DFT results

Q: What does BLYP give for the (110) facet of NbRuNiAl (F-43m, No. 216) (4.3 Å film)?
A: The work function Φ is 3.59 eV.

Q: What does HSE06 hybrid DFT give for substitutional Sn on the Al site in In₃AlPAs₃ (Pm, No. 6) (1 in 4)?
A: The calculated width of the largest electronic gap close to E_F is 0.600 eV and the calculated E_gap (HOMO-LUMO) is 0.000 eV.

Q: What does PET-OMAD-S+D3(BJ) (machine-learned potential) give for the (001) facet of Sc₂InN₃ (Cmcm, No. 63) (6.8 Å film)?
A: The surface energy σ is 1.68 J/m2.

Q: What does HSE06 hybrid DFT give for the (110) facet of RbCdGeAs₂ (P-1, No. 2) (12.5 Å film)?
A: The surface energy σ is 0.26 J/m2.

Task: estimate the PET-MAD-S 1.6 (machine-learned potential) result for the (11-20) surface of LiO (P-6m2) (6.2 Å film).
Answer: surface energy σ 1.01 J/m2

Q: What does DFT (PBEsol) give for MgZn2-type YbCd₂?
A: The electronic DOS in a window of about ±0.4 eV centered on the Fermi energy is 3.608 states/eV per atom.

Task: estimate the r2SCAN meta-GGA result for a neutral K vacancy (site 2 of 2) in RbK₂LaI₆ (R3, No. 146) (30-atom cell).
Answer: net spin magnetization integrated over the cell 1 μ_B and maximum spin magnetic moment on a single atom 0.120 μ_B

Task: estimate the HSE06 hybrid DFT result for S substituting for O (site 1 of 4) in Hf3SnO8 (P2) (1 in 16).
Answer: calculated width of the largest electronic gap close to E_F 3.934 eV and calculated E_gap (HOMO-LUMO) 3.934 eV

Task: estimate the DFT (PBEsol) result for the (010) facet of Tb₂Mo₃Si₄ (P2₁/c, No. 14) (13.7 Å film).
Answer: average nearest-neighbour interatomic distance 2.562 Å, film thickness measured between the outermost atomic centers 12.79 Å and min. internuclear distance 2.403 Å

Task: estimate the DFT (PBEsol) result for rutile TiO₂ (P4₂/mnm, No. 136).
Answer: Voigt–Reuss–Hill shear modulus 111.7 GPa, Hill-averaged Young's modulus 287.9 GPa, elastic stiffness constant C11 277.3 GPa, elastic stiffness constant C12 196.4 GPa, elastic stiffness constant C13 161.4 GPa and elastic stiffness constant C33 497.0 GPa
When it is measured, the shear modulus is 115 GPa (rutile, isotropic average), the Young's modulus is 283 GPa (rutile, ceramic), the C11 is 269 GPa, the C12 is 177 GPa (rutile, 298 K), the C13 is 146.6 GPa (rutile, single crystal) and the C33 is 480 GPa.

Task: estimate the DFT (PBEsol) result for the (11-20) facet of PbTe (P6₃/mmc, No. 194) (11.2 Å film).
Answer: surface energy σ 0.40 J/m2

Q: What does PET-OMat-S (machine-learned potential) give for neutral interstitial Cu in CaAgF₃ (R3c, No. 161) (30-atom cell, from the pure elements)?
A: The formation enthalpy is 2.19 eV.

Task: estimate the r2SCAN meta-GGA result for the (100) facet of V₈Au (I4/mmm, No. 139) (8.9 Å film) (remark: doubtful).
Answer: total magnetic moment per atom 0.53 μ_B/atom

Q: What does HSE06 hybrid DFT give for ScTiAg₄ (P4/mmm, No. 123)?
A: The calculated VBM–CBM gap is 0.00 eV.

Task: estimate the r²SCAN+SOC result for the (001) surface of Ra2PdO3 (Immm) (6.7 Å film) (remark: doubtful: it includes the strain energy of another functional's geometry).
Answer: surface energy σ 0.43 J/m2

Task: estimate the r²SCAN+rVV10 result for Ca3IrIn3Ge2 (P31m).
Answer: electronic DOS in a window of about ±0.4 eV centered on the Fermi energy 0.488 states/eV per atom

Q: What does DFT (PBEsol) give for substitutional Co on the Pd site in L12 PdCu₃ (Pm-3m, No. 221) (1 in 8)?
A: The substitutional energy is 1.23 eV.

Task: estimate the HSE06 hybrid DFT result for the (100) facet of Cs₂SCl₄Br₂ (I4/mmm, No. 139) (11.1 Å film).
Answer: calculated smallest direct gap 3.013 eV

Task: estimate the HSE06 hybrid DFT result for MgRh2In (Fm-3m) (remark: doubtful: it includes the strain energy of another functional's geometry).
Answer: enthalpy of formation -0.76 eV atom⁻¹

Q: What does r²SCAN+D3(BJ) give for the (100) facet of SrAu₂Zn₂ (I4/mmm, No. 139) (6.3 Å film)?
A: The calculated VBM–CBM gap is 0.00 eV.

Task: estimate the DFT (PBEsol) result for the (100) facet of V₂PtSi₂ (P4/mbm, No. 127) (9.3 Å film).
Answer: electronic DOS in a window of about ±0.2 eV centered on the Fermi energy 0.915 states/eV per atom

Task: estimate the DFT (PBEsol) result for NbV₂Mo (P4/mmm, No. 123).
Answer: electronic DOS in a window of about ±0.4 eV centered on the Fermi energy 1.244 states/eV per atom

Task: estimate the PET-OMat-S (machine-learned potential) result for the (001) facet of Ag₄Al₃ (C2/m, No. 12) (13.0 Å film).
Answer: surface energy σ 0.75 J/m2

Task: estimate the r²SCAN+SOC result for CaAu2Al (Pnma) (remark: doubtful: it includes the strain energy of another functional's geometry).
Answer: enthalpy of formation -0.76 eV atom⁻¹